{"compound": "LaPS₃", "space_group": "No. 33", "method": "r2SCAN", "V/N [Å³/atom]": 23.4}
{"compound": "Be₃ZnTe₄", "space_group": "No. 215", "system": "(110)-oriented surface", "method": "r2SCAN", "surface energy σ [J/m2]": 0.39}
{"compound": "L12 AuCu₃", "space_group": "No. 221", "method": "r2SCAN", "V/N [Å³/atom]": 13.0, "measured": "volume = 13.08 Å³/atom (diffraction)"}
{"compound": "2H-TaLiS₂", "method": "HSE06", "computed direct gap Eg^dir [eV]": 2.13}
{"compound": "Ca₂SrBaSi₂O₈", "space_group": "No. 147", "method": "HSE06", "computed direct gap Eg^dir [eV]": 5.86}
{"compound": "Pt₂SrB", "space_group": "No. 180", "system": "(112̄0)-oriented surface", "method": "r2SCAN", "surface energy σ [J/m2]": 1.03}
{"compound": "Ba3CoO5", "space_group": "I4/mcm", "method": "the RPA on the spins' coupling (on r2SCAN+U's orbitals)", "remark": "too small to rank the orders", "RPA ferromagnetic stabilization energy [meV per magnetic atom]": 0.0}
{"compound": "Sn₄Ag₄La₃", "space_group": "No. 71", "system": "ISPIN = 1", "method": "r2SCAN", "bulk modulus [GPa]": 72}
{"compound": "Ti₂MnS₆", "space_group": "No. 164", "method": "r2SCAN", "remark": "the magnetic order is undecided", "highest magnetic moment on any atom [μ_B]": 3.06, "net magnetization [T]": 0.20, "energy advantage of parallel spin alignment over the best alternative arrangement [meV per magnetic atom]": 0.0}
{"compound": "Al₃O₃N", "space_group": "No. 166", "method": "r2SCAN", "bulk modulus [GPa]": 234}
{"compound": "Cu2C3N6H6Br2", "space_group": "P21/m", "method": "r2SCAN+rVV10", "magnetic moment per atom [Bohr magnetons per atom]": 0.00}
{"compound": "MnZrSi₂", "space_group": "No. 55", "system": "(011)-oriented surface", "method": "r2SCAN", "electron work function [eV]": 3.80}
{"compound": "MgSeO₃", "space_group": "No. 62", "method": "r2SCAN", "shear modulus of elasticity [GPa]": 62, "Young's modulus [GPa]": 152}
{"compound": "ordered HgTe₀.₇₅Se₀.₂₅", "space_group": "No. 31", "method": "r2SCAN+rVV10", "V/N [Å³/atom]": 33.3}
{"compound": "orthorhombic CdP₂", "method": "r2SCAN+rVV10", "density [g/cm3]": 4.18, "energy above the convex hull of competing phases [meV per atom]": -29, "energy of cohesion [eV/atom]": 2.98, "measured": "density = 4.19 g/cm³ (α, single crystal, directly measured density)"}
{"compound": "Cs2Li2SiO4", "space_group": "P-1", "method": "the RPA on the volume (on r2SCAN's orbitals)", "volume in the random-phase approximation [Å³/atom]": 15.79}
{"compound": "LiIO₄·3H₂O", "space_group": "No. 186", "method": "r2SCAN+rVV10", "enthalpy of formation [eV/atom]": -0.94}
{"compound": "Fe₅Ge₂", "space_group": "No. 166", "system": "(101̄7)-oriented surface", "method": "r2SCAN+rVV10", "electron work function [eV]": 4.62}
{"compound": "ZnCu₂SiTe₂Se₂", "space_group": "No. 1", "method": "r2SCAN", "high-frequency dielectric constant ε∞ (r2SCAN)": 9.72}
{"compound": "Nb₃S₄", "space_group": "No. 176", "system": "(213̄0)-oriented surface", "method": "r2SCAN", "surface energy σ [J/m2]": 0.93}
{"compound": "A15 IrMo₃", "system": "(321)-oriented surface", "method": "r2SCAN", "electron work function [eV]": 4.29}
{"compound": "CaSb₂O₆", "space_group": "No. 60", "method": "HSE06", "computed direct gap Eg^dir [eV]": 2.60, "density [g/cm3]": 5.52, "energy above the convex hull of competing phases [meV per atom]": 146}
{"compound": "Ni₂Mg₃La₃", "space_group": "No. 12", "method": "r2SCAN", "density [g/cm3]": 4.99, "energy above the convex hull of competing phases [meV per atom]": 22, "energy of cohesion [eV/atom]": 3.47, "total density of states (TDOS) at EF [per eV per atom]": 0.72}
{"compound": "Sc6SbSe5", "space_group": "C2/m", "method": "r2SCAN+rVV10", "V/N [Å³/atom]": 21.0}